Simulation summary

Q: What does DFT (r2SCAN) give for Mg₃CaSi₄O₁₂ (space group #13)?
A: The volume is 11 Å³/atom.

Q: What does r2SCAN+rVV10 give for the (11-1) SnRh₂As surface (space group #11)?
A: The surface energy is 1.7 J/m2.

Task: estimate the DFT (r2SCAN) result for MgPt4P (space group P4/mmm).
Answer: magnetic moment 0.0 μB/atom

Q: What does r2SCAN+U give for V₃AgCeCa₃O₁₃ (space group #2)?
A: The shear modulus is 36 GPa and the Young's modulus is 94 GPa.

Q: What does HSE06+D3 give for W₂HgTe₄ (space group #166)?
A: The computed least direct gap is 1.76 eV, the computed band gap with spin-orbit coupling is 1.02 eV, the density is 10.65 g/cm³ and the energy above competing phases is 58 meV/atom.

Task: estimate the DD-r2SCANH with spin-orbit coupling result for 2H-molybdenum(IV) telluride (space group #194).
Answer: computed band gap 1.1 eV
Experimentally, MoTe2 (P63/mmc) has a band gap of 1.0 eV (2H, bulk, indirect).

Q: What does r2SCAN+rVV10 give for germanium (space group #166)?
A: The shear modulus is 47 GPa and the Young's modulus is 116 GPa.
In experiments on Ge (Fd-3m), the shear modulus is 54.8 GPa and the Young's modulus is 132 GPa.

Task: estimate the DFT (r2SCAN) result for Dy₂NaRbO₄ (space group #194).
Answer: formation energy -3.0 eV/atom

Q: What does DFT (r2SCAN) give for Ni₁₀KSi₅ (space group #83)?
A: The magnetic moment is 0.0 μB/atom.

Q: What does DFT (r2SCAN) give for Ta4FeRu2 (space group I4/mmm)?
A: The volume is 16 Å³/atom.

Q: What does r2SCAN+rVV10 give for actinium(III) iodide (space group #176)?
A: The density is 6.03 g/cm³, the energy above competing phases is -307 meV/atom and the cohesive energy is 3.89 eV/atom.

Q: What does hybrid DFT (HSE06) give for Al₆CON₄ (space group #4)?
A: The computed band gap is 4.9 eV.

Q: What does DFT (r2SCAN) give for A15 Ta₃Sb?
A: The formation energy is -0.2 eV/atom.

Task: estimate the DFT (r2SCAN) result for the (01-12) ZrHf₄Pb₅O₁₅ surface (space group #160).
Answer: surface energy 1.2 J/m2

Task: estimate the r2SCAN+rVV10 result for ZnIn2Se4 (space group Fd-3m).
Answer: density 5.91 g/cm³, energy above competing phases 27 meV/atom and cohesive energy 3.24 eV/atom
Measurements on ZnIn2Se4 (defect chalcopyrite, I-4) find a density of 5.44 g/cm³.

Q: What does DFT (r2SCAN) give for Ba3Cd4O7 (space group C2/m)?
A: The bulk modulus is 98 GPa.

Q: What does DFT (r2SCAN) give for ScFe2 (space group Fd-3m)?
A: The largest atomic moment is 2.46 μB, the magnetisation is 0.89 T, the size of the spin polarisation at Fermi level is 31 % and the lead of parallel spins over the best other order is 151 meV per magnetic atom.
As measured, ScFe2 (P63/mmc) has a net moment of 0.773 μB/atom (at 4 K, from magnetisation isotherms, on a powder).

Task: estimate the r2SCAN+U+rVV10 result for VTaO₅ (space group #14).
Answer: shear modulus 74 GPa and Young's modulus 187 GPa

Task: estimate the r2SCAN+rVV10 result for corundum-type lutetium sesquisulfide.
Answer: volume 23 Å³/atom

Task: estimate the DFT (r2SCAN) result for the (11-24) BeSrSi surface (space group #194).
Answer: work function 3.3 eV

Task: estimate the r2SCAN+rVV10 result for δ-SnAu.
Answer: magnetic moment 0.0 μB/atom

Q: What does DFT (r2SCAN) give for Sn₃MgCa₄ (space group #140)?
A: The bulk modulus is 40 GPa.

Q: What does hybrid DFT (HSE06) give for In₄Bi₂S₉ (space group #11)?
A: The computed band gap is 2.5 eV.

Task: estimate the DFT (r2SCAN) result for Pb2Ru2O7 (space group Fd-3m).
Answer: volume 13 Å³/atom